Simulation summary

We ran DFT (r2SCAN) on Rb6GeF12 (R-3) and found that its volume is 21.2 Å³ per atom.
When NaTi₃F₁₀ (Fdd2) is calculated with r²SCAN+U, the calculated least direct gap is 1.65 eV.
Experiment gives Pb2SnSe3 (alloy, Fm-3m) a band gap of 0.1 eV (film, doped, 2 K, infrared Landau-level magneto-spectroscopy). When Pb₂SnSe₃ (Immm) is calculated with DFT (r2SCAN), the r2SCAN gap without the coupling is 0.12 eV.
We ran DFT (r2SCAN) on Cu₂CoTe₃ (C2/m) and found that its absorption of a small sphere in water (400 to 700 nm) is 22 μm²/μm³ and its absorption of a small sphere in water (700 to 1350 nm) is 7.0 μm²/μm³.